1. rubidium tellurite (C2/m): r2SCAN meta-GGA volume 23.4 Å³ per atom [expt.: volume = 22.73 Å³/atom (diffraction)]
2. MgTaIr2 (I4/mmm): r2SCAN meta-GGA volume 15.4 Å³ per atom
3. barium superoxide (C2/c): r2SCAN meta-GGA volume 14.4 Å³ per atom
4. RbGdW2O8 (C2/c): r²SCAN+U volume 13.6 Å³ per atom [expt.: volume = 13.53 Å³/atom (293 K, diffraction)]